Calculated properties

GGA-PBEsol predicts that tetragonal tricobalt boride (Co3B) [No. 121] has a net magnetization of 0.81 μ_B/atom. In experiments on Co3B (Pnma), the net moment is 0.825 μB/atom (at a low temperature, on a bulk sample).
HSE06 hybrid DFT predicts that monoclinic Ir4Ag2Ni [No. 8] has a density of states within about 0.4 eV of the Fermi energy of 0.746 states/eV per atom.
r2SCAN meta-GGA predicts that Pd12TeSeS2 [Imm2] (remark: doubtful: it relaxed to a cell whose proportions differ from the given one's by over 8%) has a volume per atom of 16.7 Å3/atom.
HSE06 hybrid DFT predicts that monoclinic AgNi2Li6 [No. 12] has a calculated electronic band gap of 0.00 eV.